{"compound": "cristobalite-type BPO4", "space_group": "I-4", "method": "r2SCAN meta-GGA", "remark": "without LO-TO splitting", "top zone-centre optical mode [1/cm]": 1128}
{"compound": "Ag2FBr", "space_group": "P4/nmm", "method": "DFT (PBE)", "remark": "doubtful; without LO-TO splitting", "top zone-centre optical mode [1/cm]": 343}
{"compound": "InLi3O2", "space_group": "Cmce", "method": "SevenNet-0 (machine-learned potential)", "remark": "doubtful: it relaxed to a cell whose proportions differ from the given one's by over 8%; without LO-TO splitting", "top zone-centre optical mode [1/cm]": 677}
{"compound": "Cu2AlGaO4", "space_group": "P-3m1", "method": "DFT-LDA", "remark": "without LO-TO splitting", "top zone-centre optical mode [1/cm]": 799}
{"compound": "platinum disulfide (PtS2)", "space_group": "P-3m1", "system": "uniaxial [11-20] strain of -1.5%, laterally clamped", "method": "GFN1-xTB (tight binding)", "remark": "without LO-TO splitting", "top zone-centre optical mode [1/cm]": 344, "measured": "PtS2 (P-3m1): highest zone-centre phonon = 343 cm⁻¹ (film, Raman)"}
{"compound": "SrPbHf2O6", "space_group": "P4/mmm", "method": "SevenNet-l3i5 (machine-learned potential)", "remark": "without LO-TO splitting", "top zone-centre optical mode [1/cm]": 734}
{"compound": "SrAu2Se4", "space_group": "I41/a", "method": "SevenNet-0 (machine-learned potential)", "remark": "without LO-TO splitting", "top zone-centre optical mode [1/cm]": 192}
{"compound": "Zr2Si3C5", "space_group": "R3m", "method": "PET-MAD-S 1.6 (machine-learned potential)", "remark": "without LO-TO splitting", "top zone-centre optical mode [1/cm]": 841}